sodium lithium molybdenum oxide (NaLi2MoO4) (#121)
functional: r2SCAN-L
strong-absorption onset (α = 10 μm⁻¹): 4.363 eV
reflectivity R(λ = 589 nm): 12.28 %
refractive index at 589 nm: 2.043
optical extinction coefficient at a wavelength of 589 nm: 0.236
refractive index at 193 nm: 2.390
optical extinction coefficient at a wavelength of 193 nm: 1.035

Na4SO5 (I4)
functional: DFT-HSE06
computed band gap: 3.66 eV

KInP2S7 (#5), at 2 GPa
functional: DFT-HSE06
computed Eg^dir: 3.248 eV
hole effective mass (harmonic mean over directions): 1.131 mₑ

Y3Au2Ag3 intermetallic (#189), +2% uniaxial strain along [11-20]
functional: MS-PBEl
density of electronic states g(E) within roughly 0.2 eV on either side of the Fermi level: 0.543 states/eV per atom

C3H7NO2 (#2)
functional: vdW-DF2
remark: doubtful: it includes the strain energy of another functional's geometry
formation energy per atom: -0.47 eV per atom
observed: formation enthalpy = -517.1 kJ/mol

hafnium niobium phosphide (HfNb2P) (#63), at 20 GPa
functional: DFT-r2SCAN
mean atomic volume: 15.8 Å3/atom

ZrScZn4 intermetallic (#186)
functional: DFT-PBEsol
c33: 187.1 GPa
c44: 58.11 GPa
polycrystalline Poisson's ratio ν (Hill average): 0.263
vL (polycrystal): 5.187 km/s
transverse acoustic velocity vT in polycrystalline form: 2.942 km/s
Debye characteristic temperature from elastic data: 385.7 K

lanthanum scandium oxide (LaSc3O6) (#44), +1% biaxial strain in the (010) plane
functional: DFT-PBEsol
mean atomic volume: 12.5 Å3/atom